{"compound": "TlCdSbTe", "space_group": "R3m", "method": "PET-OMat-S (machine-learned potential)", "volume [Å³ per atom]": 38}
{"compound": "magnesium germanium arsenide (MgGeAs2)", "space_group": "Pna21", "method": "DD-r2SCANH", "computed band gap [eV]": 1.8}
{"compound": "CrB-type zirconium monosilicide", "method": "r2SCAN meta-GGA", "volume [Å³ per atom]": 18, "experiment": "volume 17.49 Å³/atom (diffraction)"}
{"compound": "SnHf2Se6", "space_group": "P-3m1", "system": "(0001) biaxial strain, ε_∥ = +1.5%, ε_⊥ = 0", "method": "HSE06+D3", "remark": "without LO-TO splitting", "top optical phonon [cm⁻¹]": 265}